Föppl-structure lithium peroxide, +4.5% [0001]/[112̄0] shear strain by HSE06 -> calculated band-gap energy 4.34 eV [experiment: unstrained LiO (P63/mmc): optical gap 3.0 eV (powder, 295 K, UV/Vis diffuse reflectance)]
θ-aluminum oxide in C2/m, under 6 GPa by GGA-PBEsol -> calculated band-gap energy 4.79 eV [experiment: Al2O3 (θ, C2/m) at ambient pressure: band gap 7.4 eV]
BeHgZn₂S₄ in I4̄2m by GGA-PBEsol -> calculated band-gap energy 1.72 eV
BaPdO3 in C2/m by r2SCAN+D3(BJ)-ATM -> calculated band-gap energy 1.82 eV
Zn₄SSe₂Te in Pmm2 by GLLB-SC -> calculated band-gap energy 1.85 eV
BaCaSnSb₂ in Cmc2₁ by HSE06 -> calculated band-gap energy 0.78 eV
ScAgHfS4 in Imma, on the lattice of ScAgTiS4 by HSEsol -> calculated band-gap energy 1.11 eV
TiNiCuAl in F-43m, at 4 GPa by HSE06 -> calculated band-gap energy 0.00 eV
Mg₂Hg₂Se₃Te in R3m, -2% (112̄0) biaxial strain by LDA (remark: doubtful: the gap is so narrow that the bands may be crossed or inverted) -> calculated band-gap energy 0.05 eV
V₃S₂Se₄ in P3̄m1 by HSE06+D3(BJ) -> calculated band-gap energy 0.00 eV
Au3SnBi2 in Fmmm by HISS -> calculated band-gap energy 0.00 eV
In₂Al₄P₃Sb₃ in P3m1, -3% (112̄0) biaxial strain by r2SCAN+D3(BJ)-ATM+SOC -> calculated band-gap energy 0.00 eV
Pd₂Zn₃ in P3̄m1 by optB88-vdW -> calculated band-gap energy 0.00 eV
PbHg₅Se₂Te₄ in Cm, under 2 GPa by HISS -> calculated band-gap energy 0.90 eV
Hf₂Mn₂Al₃ in P6/mmm by HSE06 (remark: not the ground state) -> calculated band-gap energy 0.00 eV
Mg₂CdZnTe₄ in Amm2 by HSE06 -> calculated band-gap energy 2.30 eV
MnFeZn₄ in P4/mmm, +1.6% uniaxial deformation along [100] by HSE06 -> calculated band-gap energy 0.00 eV
SrBeSbH in P3m1 by r2SCAN-L -> calculated band-gap energy 1.67 eV
K₂TlAsCl₆ in R3, +1.6% (112̄0) biaxial strain by AK13 (remark: doubtful: the cells may differ in a second way, such as a distortion that only some of them made, so their differences needn't come from the stated change) -> calculated band-gap energy 3.26 eV
Ca₂Co₃Au in R3̄m, -2% (101̄0) biaxial strain by HSE06 -> calculated band-gap energy 0.00 eV
MgZnTh₂N₄ in Pmm2 by LDA (VWN) -> calculated band-gap energy 0.63 eV
barium zirconium sulfide (BaZrS₃) in Cmmm by M06 -> calculated band-gap energy 2.25 eV [experiment: BaZrS3 (Pnma): band gap 1.78 eV (powder, diffuse reflectance)]
TlGaO₂Cl₂ in C2/c by HSE06+D3(BJ) -> calculated band-gap energy 3.13 eV
Sr₂Bi₂Se₇ in Imma by r2SCAN+D3(BJ) -> calculated band-gap energy 0.00 eV